Al₄NP₂As (Pmm2), +0.5% strain applied along the [001] axis by DFT (r2SCAN) → cell parameter a 3.724 Å, unit cell dimension b 3.726 Å, c-axis length 10.34 Å, crystal density 2.995 g/cm3, nearest-neighbor distance averaged over all atoms 2.234 Å, d_min(As–first shell) 2.390 Å
Fe3Ge (Pm-3m), -2% uniaxial strain along [111] by DFT (r2SCAN) → cell parameter a 3.653 Å, crystal density 8.185 g/cm3, nearest-neighbor distance averaged over all atoms 2.562 Å, d_min(Ge–first shell) 2.562 Å, d_max from Ge to its first coordination shell 2.604 Å, average lateral strain 0.455 % [measured: unstrained Fe3Ge (cubic L1_2 (ε1), Pm-3m): a = 3.66 Å]
Sc₆Al₂CN (Fm3̄m), -1.2% strain applied along the [111] axis by DFT (r2SCAN) → cell parameter a 8.881 Å, crystal density 3.317 g/cm3, nearest-neighbor distance averaged over all atoms 2.396 Å, d_min(Sc–first shell) 2.212 Å, d_max from Sc to its first coordination shell 2.228 Å, average lateral strain 0.217 %
LaLu2Ag (P4mm) by DFT (r2SCAN) → cell parameter a 3.557 Å, c-axis length 8.957 Å, crystal density 8.743 g/cm3, nearest-neighbor distance averaged over all atoms 3.213 Å, avg. distance from Ag to its 4 NNs 2.998 Å
AlB₄N₅ (I4̄), (001) biaxial strain, ε = +4.5% by DFT (r2SCAN) → cell parameter a 6.212 Å, c-axis length 3.685 Å, crystal density 3.275 g/cm3, nearest-neighbor distance averaged over all atoms 1.631 Å, d_min(B–first shell) 1.602 Å, d_max from B to its first coordination shell 1.656 Å
SrRhSn (P4/nmm) by DFT (r2SCAN) → cell parameter a 4.565 Å, c-axis length 7.462 Å, crystal density 6.604 g/cm3, nearest-neighbor distance averaged over all atoms 2.877 Å, avg. distance from Sr to its 8 NNs 3.315 Å
Sc₂ZrZn (P4/mmm) by DFT (r2SCAN) → cell parameter a 3.239 Å, c-axis length 8.082 Å, crystal density 4.828 g/cm3, nearest-neighbor distance averaged over all atoms 2.981 Å
TaNbInC (P6̄m2) by DFT (r2SCAN) → cell parameter a 3.168 Å, c-axis length 14.44 Å, crystal density 10.61 g/cm3, nearest-neighbor distance averaged over all atoms 2.393 Å
La₂Ge₂Te (R3̄m) by DFT (r2SCAN) → cell parameter a 4.436 Å, c-axis length 24.92 Å, crystal density 6.458 g/cm3, nearest-neighbor distance averaged over all atoms 2.973 Å
HfSSe (P3m1) by r2SCAN+D3(BJ) → cell parameter a 3.690 Å, c-axis length 24.18 Å, crystal density 6.742 g/cm3, nearest-neighbor distance averaged over all atoms 2.593 Å, d_min(S–first shell) 2.541 Å, d_max from S to its first coordination shell 2.554 Å
CsNaCd2Sb2 (P-3m1) by DFT (r2SCAN) → cell parameter a 4.877 Å, c-axis length 9.574 Å, crystal density 5.255 g/cm3, nearest-neighbor distance averaged over all atoms 3.102 Å
MgHgZnCdTe₄ (Cm), (010) biaxial strain, ε = -2% by hybrid DFT (HSE06) → cell parameter a 16.51 Å, unit cell dimension b 4.631 Å, c-axis length 7.727 Å, crystal density 5.805 g/cm3, nearest-neighbor distance averaged over all atoms 2.726 Å, d_min(Cd–first shell) 2.800 Å
AgAlSe2 (P42/m) by DFT (r2SCAN) → cell parameter a 6.257 Å, c-axis length 6.117 Å, crystal density 4.061 g/cm3, nearest-neighbor distance averaged over all atoms 2.436 Å [measured: AgAlSe2 (chalcopyrite, I-42d): density 5.07 g/cm³ (X-ray)]
AuPt₂Zn (I4̄m2) by DFT (r2SCAN) → cell parameter a 4.017 Å, c-axis length 7.657 Å, crystal density 17.54 g/cm3, nearest-neighbor distance averaged over all atoms 2.775 Å, d_min(Zn–first shell) 2.775 Å, d_max from Zn to its first coordination shell 2.840 Å
K2HfH6 (P-62m) by DFT (r2SCAN) → cell parameter a 6.317 Å, c-axis length 3.257 Å, crystal density 3.875 g/cm3, nearest-neighbor distance averaged over all atoms 2.137 Å, d_min(K–first shell) 2.643 Å, d_max from K to its first coordination shell 2.728 Å
chalcostibite CuSbS₂ (Pnma) by DFT (r2SCAN) → cell parameter a 6.083 Å, unit cell dimension b 3.792 Å, c-axis length 14.56 Å, crystal density 4.933 g/cm3, nearest-neighbor distance averaged over all atoms 2.328 Å, d_min(Cu–first shell) 2.282 Å [measured: a = 6.016, b = 3.797, c = 14.499 Å (powder XRD, on the paper's own axes), density 4.95 g/cm³ (chalcostibite, natural mineral)]
delafossite AgAlO₂ (R3̄m) by DFT (r2SCAN) → cell parameter a 2.879 Å, c-axis length 18.38 Å, crystal density 6.298 g/cm3, nearest-neighbor distance averaged over all atoms 1.965 Å, minimum pair distance r_min around Ag sites 2.110 Å [measured: a = 2.89, c = 18.27 Å (3-layer polytype, powder)]
rock-salt InN (Fm3̄m) by DFT (r2SCAN) (remark: doubtful) → cell parameter a 4.655 Å, nearest-neighbor distance averaged over all atoms 2.328 Å
monoclinic Ag₂CO₃, under 2.5 GPa by DFT (r2SCAN) → cell parameter a 3.090 Å, unit cell dimension b 9.574 Å, c-axis length 4.847 Å, crystal density 6.389 g/cm3, nearest-neighbor distance averaged over all atoms 1.598 Å, d_min(C–first shell) 1.280 Å [measured: Ag2CO3 (P21/m): a = 4.852, b = 9.553, c = 3.255 Å (diffraction structure refinement, on the paper's own axes); Ag2CO3 (P21/m) at ambient pressure: density 6.1 g/cm³]
PbTiO3 (P21/m) by DFT (r2SCAN) → cell parameter a 6.200 Å, unit cell dimension b 3.842 Å, c-axis length 6.683 Å, crystal density 6.587 g/cm3, nearest-neighbor distance averaged over all atoms 1.915 Å, conventional-cell β 106.3 ° [measured: PbTiO3 (macedonite, tetragonal perovskite, P4mm): density 7.82 g/cm³]
C₄N₆ (Cmce), under 6 GPa by r2SCAN+D3(BJ) → cell parameter a 5.701 Å, unit cell dimension b 8.254 Å, c-axis length 9.120 Å, crystal density 2.044 g/cm3, nearest-neighbor distance averaged over all atoms 1.245 Å, d_min(C–first shell) 1.146 Å [measured: C4N6 (Cmce): a = 6.675, b = 9.034, c = 9.428 Å (150 K, diffraction, on the paper's own axes)]
Pb7S5SeTe (R3m) by DFT (PBEsol) → cell parameter a 4.247 Å, c-axis length 72.78 Å, crystal density 7.962 g/cm3, nearest-neighbor distance averaged over all atoms 2.981 Å
MoSiC₂ (P6₃mc) by DFT (r2SCAN) → cell parameter a 3.105 Å, c-axis length 11.13 Å, crystal density 5.289 g/cm3, nearest-neighbor distance averaged over all atoms 1.929 Å
1T-SnSe2 (P-3m1), at 1 GPa by r2SCAN+D3(BJ) → cell parameter a 3.809 Å, c-axis length 6.070 Å, crystal density 6.024 g/cm3, nearest-neighbor distance averaged over all atoms 2.704 Å, d_min(Se–first shell) 2.704 Å, d_max from Se to its first coordination shell 2.704 Å [measured: SnSe2 (CdI2 type (C6), P-3m1) at ambient pressure: a = 3.811 Å; SnSe2 (trigonal, P-3m1) at ambient pressure: density 6.01 g/cm³]
γ-P₃N₅ (Imm2), under 16 GPa by DFT (r2SCAN) → cell parameter a 2.578 Å, unit cell dimension b 12.44 Å, c-axis length 4.203 Å, crystal density 4.016 g/cm3, nearest-neighbor distance averaged over all atoms 1.640 Å, d_min(N–first shell) 1.564 Å [measured: P3N5 (Imm2): a = 2.613, b = 12.872, c = 4.4 Å (diffraction, on the paper's own axes); P3N5 (γ, Imm2) at ambient pressure: density 3.65 g/cm³]
In2AlGaAs2Sb2 (Pm) by DFT (r2SCAN) → cell parameter a 6.115 Å, unit cell dimension b 4.322 Å, c-axis length 8.672 Å, crystal density 5.215 g/cm3, nearest-neighbor distance averaged over all atoms 2.578 Å, conventional-cell β 90.00 °
InGa₂BSb₃P (Cm), (010) biaxial strain, ε = +2% by DFT (r2SCAN) → cell parameter a 14.16 Å, unit cell dimension b 4.049 Å, c-axis length 7.338 Å, crystal density 5.294 g/cm3, nearest-neighbor distance averaged over all atoms 2.383 Å, d_min(In–first shell) 2.570 Å
V₂Fe₃Al (P4/mmm) by DFT (r2SCAN) → cell parameter a 2.852 Å, c-axis length 8.579 Å, crystal density 7.052 g/cm3, nearest-neighbor distance averaged over all atoms 2.443 Å
AgCu₂AuSn₂ (I4mm) by DFT (r2SCAN) → cell parameter a 4.158 Å, c-axis length 12.63 Å, crystal density 10.18 g/cm3, nearest-neighbor distance averaged over all atoms 2.694 Å, d_min(Ag–first shell) 2.650 Å
Rb2AgRhH6 (P-3m1), -4.5% biaxial strain in the (0001) plane by DFT (r2SCAN) → cell parameter a 5.699 Å, c-axis length 5.312 Å, crystal density 4.309 g/cm3, nearest-neighbor distance averaged over all atoms 1.965 Å, d_min(H–first shell) 1.669 Å, d_max from H to its first coordination shell 1.669 Å
AgAuS₂ (C2/m) by DFT (r2SCAN) → cell parameter a 7.865 Å, unit cell dimension b 3.525 Å, c-axis length 6.556 Å, crystal density 7.273 g/cm3, nearest-neighbor distance averaged over all atoms 2.389 Å, conventional-cell β 112.0 °
InSbS₄ (P2/m), -0.5% strain applied along the [010] axis by HSE06+D3 → cell parameter a 6.041 Å, unit cell dimension b 3.629 Å, c-axis length 6.373 Å, crystal density 4.335 g/cm3, nearest-neighbor distance averaged over all atoms 2.515 Å, d_min(In–first shell) 2.592 Å